| Crystal | Space group | Case | Method | Theoretical smallest direct gap [eV] | lab value |
|---|---|---|---|---|---|
| sodium bismuth disulfide | R-3m | +1.6% biaxial strain in the (0001) plane, other dimensions held | DFT (PBE) | 1.532 | NaBiS2 (alloy, Fm-3m): band gap 1.4 eV (nanostructure, optical absorption) |